{"formula": "Al2 C2 Ca3 Hf3", "sg": "P-4m2", "case": "+1% uniaxial strain along [110]", "xc": "DFT-PBE", "atomic volume [Å³/atom]": 20.7}
{"formula": "Ag1 Na1 S1", "sg": "I4/mmm", "xc": "DFT-r2SCAN", "atomic volume [Å³/atom]": 27.5}
{"formula": "Cu1 Fe1 Ir4 Se8", "sg": "F-43m", "xc": "PET-OMat-S (machine-learned potential)", "remark": "not the ground state", "atomic volume [Å³/atom]": 20.4}
{"formula": "body-centered cubic Rb", "xc": "PET-OMAD-S (machine-learned potential)", "atomic volume [Å³/atom]": 84.4, "experimental value": "volume = 88.56 Å³/atom (90 K, diffraction)"}